PBEsol gives V2Fe (P-3m1) a density of states within about 0.2 eV of the Fermi level of 0.605 states/eV per atom.

r2SCAN predicts that AlSc3O (Pm-3m) ((111) in-plane biaxial strain of -1.5%) has a lattice constant a of 4.350 Å, a density of 3.588 g/cm³, a mean distance to the nearest neighbour of 2.350 Å, a shortest distance from O to its first shell of neighbours of 2.175 Å, a longest distance from O to its first shell of neighbours of 2.175 Å and a strain normal to the (111) plane of 0.907 %.

PET-OMAD-S (machine-learned potential) predicts that MgSiO3 ilmenite (-4.5% axial strain in the [1-100] direction) has an energy relative to the unstrained cell of 21.56 meV/atom and a uniaxial stress, positive in tension of -17.54 GPa.

PBEsol predicts that LaPt4In (Cmmm) has a reflectance at 589 nm of 61.73 %, a refractive index at 589 nm of 2.721, an extinction coefficient at 589 nm of 3.820, a refractive index at 193 nm of 1.590 and an extinction coefficient at 193 nm of 1.565.

PET-OMat-S (machine-learned potential) predicts that V4W5 (I4/mmm) has an elastic constant C44 of 62.16 GPa, a Poisson's ratio (Hill average) of 0.362, a longitudinal speed of sound in a polycrystal of 4.927 km/s, a transverse speed of sound in a polycrystal of 2.293 km/s and an elastic Debye temperature of 312.4 K.

r2SCAN+D3(BJ) predicts that C6H6BrN (P21/m) (at 1.5 GPa) has a lowest optical phonon at the zone centre (negative if imaginary) of 31.20 cm⁻¹.

PBEsol predicts that AlTaNb2 (P4/mmm) has a bulk modulus of 176 GPa.

r2SCAN gives Mo3Cr4 (C2/m) a shortest distance from Mo to its first shell of neighbours of 2.561 Å and a longest distance from Mo to its first shell of neighbours of 3.002 Å.

PBEsol gives WC-type RuB (-0.8% axial strain in the [11-20] direction) a theoretical band gap of 0.00 eV.

PBEsol gives orthorhombic In2Ba2O5 an electron effective mass of 0.25 m_e.

HSE06 predicts that NbTaLa2N4O2 (Pm) has a theoretical smallest direct gap of 2.488 eV.

mBEEF gives YRh2Al2 (I4/mmm) a density of states within about 0.2 eV of the Fermi level of 0.490 states/eV per atom.

rVV10 predicts that Fe3S4 (R-3m) has a density of 4.631 g/cm³, a lattice constant a of 3.271 Å and a lattice constant c of 34.34 Å. When Fe3S4 (R-3m) is measured, a = 3.47, c = 34.5 Å (smythite). When Fe3S4 (Fd-3m) is measured, the density is 4.079 g/cm³ (300 K).

MACE-MPA-0 (machine-learned potential) predicts that BaCoO2H (P4/mmm) has a volume of 12.5 Å³/atom.

r2SCAN+D3(BJ) gives SeO2 (Aea2) (remark: doubtful) a hole mass (harmonic mean over directions) of 1.619 m_e.

PBEsol gives ZnNi3La2Sb4 (P-4m2) a lattice constant a of 4.510 Å, a lattice constant c of 10.01 Å, a density of 8.207 g/cm³, a mean distance to the nearest neighbour of 2.696 Å, a shortest distance from Sb to its first shell of neighbours of 2.479 Å and a longest distance from Sb to its first shell of neighbours of 2.630 Å.

HSE06+D3(BJ) predicts that ZrO2 (R-3m) has a theoretical smallest direct gap of 5.727 eV. In experiments on ZrO2 (monoclinic, P21/c), the smallest direct gap is 5.3 eV (electron energy loss spectroscopy).

rVV10 gives Ge3H12AlN (R3m) (remark: without LO-TO splitting) a highest zone-center phonon of 2126 cm-1.

SevenNet-0 (machine-learned potential) gives CuIr (I41/amd) a bulk modulus of 248 GPa.

SevenNet-0 (machine-learned potential) predicts that Al5Cu3NiRh (P4mm) ((100) in-plane biaxial strain of -2%) has a volume of 13.2 Å³/atom.

r2SCAN+D3(BJ) gives NaAgBaSe2 (Cmme) (remark: doubtful) a hole mass (harmonic mean over directions) of 0.711 m_e.

PBEsol gives Al3P2As (P3m1) (at 2 GPa) a change in volume of -2.305 %.

r2SCAN predicts that Ta2Zr4SiC4 (C2/m) has a volume of 14.6 Å³/atom.

HSE06 gives Mn2Al (I4/mmm) (+1% biaxial strain in the (110) plane) a theoretical band gap of 0.00 eV.

PBEsol+DMFT gives Ga3Mn2 (P-3m1) a theoretical band gap of 0.00 eV.

HSE06 gives Ca2MnS3 (P-3m1) (on the lattice of Ca2MgS3) a hole mass (harmonic mean over directions) of 0.519 m_e and a largest spin moment on one atom of 4.524 μB.

LDA predicts that NbGeAs (P4/nmm) has a density of states within about 0.2 eV of the Fermi level of 0.326 states/eV per atom.

LDA predicts that HoPo (I4/mmm) has a density of states within about 0.4 eV of the Fermi level of 4.998 states/eV per atom and a largest spin moment on one atom of 3.319 μB.

r2SCAN predicts that cubic PbHfO3 (Pm-3m) has a volume of 14.0 Å³/atom. Experiment gives PbHfO3 (Pbam) a volume of 14.10 Å³/atom (100 K, diffraction).

HSE06 gives MnTeS2 (R-3m) ((0001) in-plane biaxial strain of -1%) a theoretical band gap of 0.00 eV.

r2SCAN gives AgCuIn2S4 (P1) a density of 4.812 g/cm³, a mean distance to the nearest neighbour of 2.388 Å, a lattice constant a of 6.928 Å, a lattice constant b of 6.934 Å and a lattice constant c of 8.043 Å.

r2SCAN+D3(BJ) gives SbSeI (Pnma) a longest distance from Se to its first shell of neighbours of 2.806 Å.